Calculated properties

According to HISS+SOC, the (010) face of K2HgSeTe [P21/m] (9.1 Å film) has a computed band gap of 2.7 eV. At the hybrid DFT (HSE06) level, the (100) face of silver difluoride [I4/mcm] (8.3 Å film) shows a computed band gap of 0.9 eV. Experimentally, bulk AgF2 (alpha-AgF2, Pbca) has a band gap of 2.2 eV (ceramic, spectroscopic ellipsometry). According to hybrid DFT (HSE06), the (100) surface of Mg5Se4Te [I-4m2] (6.4 Å film) has a computed band gap of 2.9 eV. At the PBEsol+SOC level, TiCo2Al [Imm2] shows a computed band gap of 0.0 eV. At the hybrid DFT (HSE06) level, the (100) face of Pd7InSb2As2 [C2/m] (8.1 Å film) shows a computed band gap of 0.0 eV. At the SOGGA level, the (101) face of Ba4AgIn [P4/mmm] (15.9 Å film) shows a computed band gap of 0.0 eV. At the HSE03 level, PtNi2Si4 [R-3m] shows a computed band gap of 0.0 eV. According to hybrid DFT (HSE06), the (100) surface of Ag2HgSI2 [Cmc21] (6.8 Å film) has a computed band gap of 2.6 eV. At the DFT (r2SCAN) level, the (10-10) surface of Ag3Te [P63/mmc] (10.7 Å film) shows a computed band gap of 0.2 eV. At the HSE06+D3(BJ) level, a sheet of AsP3 [Pm] (1 layer) shows a computed band gap of 2.5 eV. At the TASK level, the (010) face of Ti3Ir2NiInAl2 [Amm2] (18.7 Å film) shows a computed band gap of 0.0 eV. According to DFT (r2SCAN), Rb2CuAuBr6 [I4/mmm] has a computed band gap of 0.4 eV. At the HSEsol level, the (11-20) face of Ca4Mg3 [R-3] (14.9 Å film) shows a computed band gap of 0.0 eV. At the HSE03 level, the (001) surface of TiTaB3 [Cmcm] (9.2 Å film) shows a computed band gap of 0.0 eV. At the N12-SX level, a two-dimensional structure of Hf4Se5Te3 [Pm] (1 layer) shows a computed band gap of 0.5 eV. At the HSE06@PBE level, a two-dimensional structure of InGaSe2 [P3m1] (3 layers) shows a computed band gap of 1.5 eV. At the r²SCAN+rVV10 level, Sc2ZrCo3 [P4/mmm] shows a computed band gap of 0.0 eV. According to HISS+SOC, the (100) face of CdHg2SeTe2 [Imm2] (9.0 Å film) has a computed band gap of 1.4 eV. At the hybrid DFT (HSE06) level, the (11-20) surface of CdZn2S2Se [R3m] (9.8 Å film) shows a computed band gap of 2.7 eV. At the hybrid DFT (HSE06) level, the (11-20) face of Hf2NiCu3Ga2 [P3m1] (8.2 Å film) shows a computed band gap of 0.0 eV. According to HISS+SOC, the (11-20) surface of LaYCu2O4 [P-3m1] (5.5 Å film) has a computed band gap of 3.6 eV. According to DFT (r2SCAN), the (100) face of Mg2SSe [Pmmn] (3.8 Å film) has a computed band gap of 2.5 eV. At the DFT (PBEsol) level, the (010) surface of Sr2ScBiO6 [P21/c] (11.6 Å film) shows a computed band gap of 1.2 eV. At the hybrid DFT (HSE06) level, the (11-20) face of RbCaCO3F [P-6m2] (7.7 Å film) shows a computed band gap of 5.2 eV.